cubic F₆GaY (Fm3̄m, #225) by r2SCAN+D3(BJ)-ATM => mean atomic volume 16.6 A^3/atom
trigonal C₃Nb₄Ti₂ (P3̄m1, #164) by LDA => mean atomic volume 13.1 A^3/atom
tetragonal CGeSi₂ (P4̄m2, #115), -1% uniaxial strain along [100] by r2SCAN => mean atomic volume 15.0 A^3/atom
Ba5Bi2O2 (P4/mmm) by HSE06 => mean atomic volume 34.3 A^3/atom
rock-salt lead monotelluride, +2.25% uniaxial strain along [110] by GFN1-xTB (tight binding) => mean atomic volume 30.3 A^3/atom; vs experiment: unstrained PbTe (Fm-3m): volume = 33.61 Å³/atom (298 K, diffraction)
hexagonal Al₂LaPt₃ (P6/mmm, #191) by PET-OMat-S (machine-learned potential) => mean atomic volume 18.5 A^3/atom
tetragonal Bi₂O₈SbV (I4̄, #82), at 5 GPa by PBEsol => mean atomic volume 12.6 A^3/atom
rhombohedral HNaSeZn (R3̄m, #166), -1.5% biaxial strain in the (11-20) plane by rev-vdW-DF2 => mean atomic volume 18.4 A^3/atom
SnPt3S6Se2 (P3m1) by optPBE-vdW => mean atomic volume 21.6 A^3/atom
calcite-type magnesium carbonate, -1.5% biaxial strain in the (0001) plane by WC => mean atomic volume 9.2 A^3/atom; vs experiment: unstrained MgCO3 (R-3c): volume = 9.31 Å³/atom (diffraction)
orthorhombic HfN₃TiZr (Imm2, #44) by r2SCAN => mean atomic volume 11.1 A^3/atom
tetragonal Cl₄Cs₂Sr (I4/mmm, #139) by PBE0 => mean atomic volume 40.1 A^3/atom
Pt2Ge (I4/mmm) by LAK => mean atomic volume 17.2 A^3/atom
triclinic Br₂CsI₄In₂Y (P1, #1) by r2SCAN => mean atomic volume 46.7 A^3/atom
monoclinic AgInS₃Zn (Cm, #8) by rev-vdW-DF2 => mean atomic volume 22.9 A^3/atom
Cu3Zn2Sb (P-3m1) by PBEsol => mean atomic volume 14.7 A^3/atom